Computed values

DFT-HSE06 predicts that Au1 Ca3 Pt2 [P4/mmm] has a mean atomic volume of 22.2 A^3/atom. optPBE-vdW gives Ag1 Cs1 Mg1 Se2 [Cmme] a harmonic mean of the directional hole effective masses of 0.832 m0, a G_VRH of 9.30 GPa, a modulus of elasticity (Hill average) of 24.11 GPa, a Poisson's ratio (Voigt–Reuss–Hill average) of 0.297 and a speed of sound (longitudinal, polycrystalline) of 2.671 km s⁻¹. DFT-PBEsol gives Ag4 Cu1 Pd1 [C2/m] an elastic Debye temperature θ_D of 252.1 K. DFT-PBEsol gives Br5 Cs1 Mg1 Rb2 [Immm] (+0.75% isotropic strain within the (100) plane) an ε(0) of 7.7. DFT-r2SCAN gives Nb1 Ta2 W5 [I4/mmm] a room-temperature resistivity of 4.1 μΩ cm. DFT-HSE06 predicts that Cd5 Hg1 Se2 Te4 [P3m1] has a calculated direct band gap of 0.795 eV. DFT-r2SCAN gives barium tellurite (BaTeO₃) [P2₁/m] a density of 5.559 g/cm³, a mean NN distance of 2.047 Å, a cell length b of 5.937 Å, a lattice constant c of 7.095 Å and a conventional-cell β of 106.2 °. Experimentally, BaTeO3 (P21/m) has a = 4.633, b = 5.943, c = 7.104 Å (X-ray diffraction, on the paper's own axes). r2SCAN+SOC gives CaLa2SbN [P4/mmm] an electronic DOS in a window of about ±0.2 eV centered on the Fermi energy of 0.619 states/eV per atom. DFT-r2SCAN predicts that Ca1 F6 Sn1 [P312] (remark: without LO-TO splitting) has a highest Γ-point phonon frequency of 595 1/cm. MACE-MPA-0 (machine-learned potential) gives Hf2 In1 N1 [R3m] a bulk modulus K of 155 GPa. DFT-PBEsol predicts that Gd2 La2 N1 O3 [Pm] has a density of 8.749 g/cm³, a mean NN distance of 2.436 Å, a unit-cell parameter a of 6.059 Å, a cell length b of 3.499 Å, a lattice constant c of 6.195 Å and a conventional-cell β of 109.0 °. PET-OMAD-S (machine-learned potential) gives Al1 As1 Ga1 N1 [P3m1] a mean atomic volume of 16.3 A^3/atom.